DFT results

MAX-phase GaMo<sub>2</sub>C, -1% biaxial strain in the (0001) plane | DFT-HSE06 (remark: without LO-TO splitting) | highest-frequency Γ mode without LO–TO splitting 664 cm^-1
Al<sub>4</sub>YSr [F-43m], -0.5% biaxial strain in the (110) plane | DFT-PBEsol | average volume per atom 21.0 Å3/atom
Rb4CdP2 [R-3m] | revTPSS | calculated bandgap 0.86 eV
ZrGeO4 [I41/amd], +1% biaxial strain in the (001) plane | PET-MAD-S 1.6 (machine-learned potential) | Tr(κ<sub>L</sub>)/3 at room temperature 15.77 W m⁻¹ K⁻¹ | lattice thermal conductivity perpendicular to the c axis at room temperature 13.97 W m⁻¹ K⁻¹ | lattice thermal conductivity in the c direction at room temperature 19.36 W m⁻¹ K⁻¹ | orientation-averaged phonon thermal conductivity at room temperature for isotopically pure material 16.09 W m⁻¹ K⁻¹
Ba3SrPt2I2 [Pm] | DFT-HSE06 | calculated bandgap 0.00 eV
CdO [Fm-3m] | HSEsol | calculated bandgap 0.77 eV; vs experiment: optical gap = 2.1 eV (mostly optical data, may exceed electronic gap)
Ag<sub>3</sub>Sc<sub>2</sub> [I4/mmm] | DFT-HSE06 | electronic density of states near the Fermi level (within about 0.4 eV) 0.493 states/eV per atom
PbCd<sub>4</sub>S<sub>3</sub>Se<sub>2</sub> [Imm2] | DFT-HSE06 | calculated bandgap 2.26 eV
AlHf<sub>2</sub>C [R-3m] | DFT-r2SCAN | electronic density of states near the Fermi level (within about 0.2 eV) 0.256 states/eV per atom | average electron speed at the Fermi level 6.052 10⁵ m/s | Drude plasma energy ħω_p averaged over directions 4.291 eV | ω<sub>p</sub> (basal plane) 5.009 eV | ρ × λ (directional average) 18.70 10⁻¹⁶ Ω m² | basal-plane ρλ 13.77 10⁻¹⁶ Ω m²
Cd<sub>2</sub>MgSe<sub>3</sub> [P3m1] | WC | average volume per atom 27.8 Å3/atom
Ca3SeC3 [P-6m2], -0.75% uniaxial strain along [0001] | B3LYP (remark: without LO-TO splitting) | highest-frequency Γ mode without LO–TO splitting 1743 cm^-1
ZnMg<sub>5</sub> [P-6m2] | DFT-PBEsol | average volume per atom 21.0 Å3/atom
AlInSbBi [Pmm2], -1.6% biaxial strain in the (010) plane | DFT-PBEsol | wavenumber of the lowest-lying optical phonon at the Brillouin zone centre (negative if imaginary) 29.35 cm^-1
CoCu<sub>8</sub> [I4/mmm] | PET-OMat-S (machine-learned potential) | average volume per atom 11.7 Å3/atom
MoTiS<sub>3</sub>Se [P3m1] | r2SCAN+D3(BJ) | average volume per atom 19.1 Å3/atom
Cd4Zn3S6Se [R3m], -1% biaxial strain in the (0001) plane | Stillinger-Weber (force field) | wavenumber of the lowest-lying optical phonon at the Brillouin zone centre (negative if imaginary) 34.81 cm^-1
La3GaO [P4/mmm] | MACE-MPA-0 (machine-learned potential) (remark: doubtful: it relaxed to a cell whose proportions differ from the given one's by over 8%; without LO-TO splitting) | highest-frequency Γ mode without LO–TO splitting 254 cm^-1
Ag<sub>2</sub>PtZr [Cmcm] | DFT-PBEsol | average volume per atom 17.4 Å3/atom
NiMo [P4/nmm] | PET-OMat-S (machine-learned potential) | formation energy from the elements 0.07 eV/atom
SrRh2As2 [P3221] | DFT-r2SCAN | mass density 7.173 g/cm^3 | average nearest-neighbor distance 2.540 angstrom | lattice parameter a 6.989 angstrom | lattice constant c 7.278 angstrom | average of the 4 shortest interatomic distances from the As site 2.419 angstrom
trigonal BaSi<sub>2</sub> [P-3m1], +1.5% biaxial strain in the (10-10) plane | DFT-HSE06 | electronic density of states near the Fermi level (within about 0.2 eV) 0.188 states/eV per atom | average electron speed at the Fermi level 6.044 10⁵ m/s | energy difference ΔE with respect to the unstrained lattice 3.719 meV per atom | mean in-plane stress σ<sub>∥</sub> (positive = tensile) 1.569 GPa
CdZnTe2 [R3m], +2.25% shear strain between [1-100] and [0001] | DFT-PBEsol | energy difference ΔE with respect to the unstrained lattice 0.769 meV per atom | shear stress 0.349 GPa
Ba3Sr3S2Se4 [Cm] | DFT (LDA) | harmonic mean of the directional hole effective masses 0.481 m_e
GaS [R-3m], -3% uniaxial strain along [11-20] | DFT (LDA) | average volume per atom 20.2 Å3/atom; vs experiment: unstrained GaS (P63/mmc): volume = 21.57 Å³/atom (diffraction)